Q: What does r²SCAN+SOC give for TiZrGe (Cmcm) (+2.4% biaxial strain in the (001) plane) (remark: doubtful: it includes the strain energy of another functional's geometry)?
A: The energy relative to the unstrained cell is 4.916 meV/atom.

Q: What does DFT-r2SCAN give for ordered Mg0.5Hg0.5O (P3m1) (remark: doubtful: the gap is so narrow that the bands may be crossed or inverted)?
A: The computed smallest direct gap is 0.090 eV.

Task: estimate the DFT-PBEsol result for Fe5Co2MnPtNi (Pm).
Answer: volume 12 Å³/atom

Task: estimate the DFT-PBE result for PrCo6Cu3In2 (P63/mmc).
Answer: lattice constant a 4.992 Å and lattice constant c 16.19 Å

Task: estimate the SevenNet-0 (machine-learned potential) result for PtTe2 (P-3m1).
Answer: volume 26 Å³/atom
In experiments on it, the volume is 24.43 Å³/atom (diffraction).

Q: What does MACE-MPA-0 (machine-learned potential) give for Pb2LaNbO6 (Pmm2)?
A: The volume is 18 Å³/atom.

Q: What does DFT-PBEsol give for rutile-type MnF2 ((001)-plane biaxial strain: +3.6%) (remark: not the ground state)?
A: The largest spin moment on one atom is 4.481 μB, the energy relative to the unstrained cell is 10.78 meV/atom and the mean in-plane stress, positive in tension is 3.676 GPa.
Experimentally, unstrained MnF2 (rutile, P42/mnm) has an ordered moment of 5 μB (for Mn).

Task: estimate the DFT-PBEsol result for Zn2GeSiN4 (Pc) (+2.25% biaxial strain in the (001) plane, other dimensions held).
Answer: mean distance to the nearest neighbour 1.853 Å, shortest distance from Ge to its first shell of neighbours 1.868 Å and longest distance from Ge to its first shell of neighbours 1.896 Å

Q: What does DFT-PBE give for Na2LiF3 (P-3m1)?
A: The lattice constant a is 3.171 Å, the lattice constant c is 7.847 Å, the density is 2.671 g/cm³, the mean distance to the nearest neighbour is 2.227 Å, the shortest distance from F to its first shell of neighbours is 2.151 Å and the longest distance from F to its first shell of neighbours is 2.303 Å.

Task: estimate the DFT-PBE result for Hf3ZrN2 (Amm2).
Answer: volume 16 Å³/atom

Task: estimate the DFT-PBEsol result for Li6O2ClBr (P4/mmm) (remark: doubtful).
Answer: hole mass (harmonic mean over directions) 1.103 m_e

Q: What does PBE+U give for Cs3Mn2VO6 (P-1)?
A: The net moment is 0.5 μB/atom.

Q: What does DFT-PBE give for rhombohedral LaOF?
A: The volume is 16 Å³/atom.
When it is measured, the volume is 15.96 Å³/atom (diffraction).

Q: What does DFT-PBEsol give for SrAl2HfO6 (R32)?
A: The mean electron mass is 0.64 m_e.

Q: What does DFT-PBE give for antiperovskite Sr3NSb (Pm-3m) (remark: without LO-TO splitting)?
A: The top optical phonon is 234 cm-1.

Task: estimate the PBE+D3(BJ) result for HfCl (R-3m).
Answer: density of states at the Fermi level 0.235 states/eV per atom and mean Fermi velocity 2.592 10⁵ m/s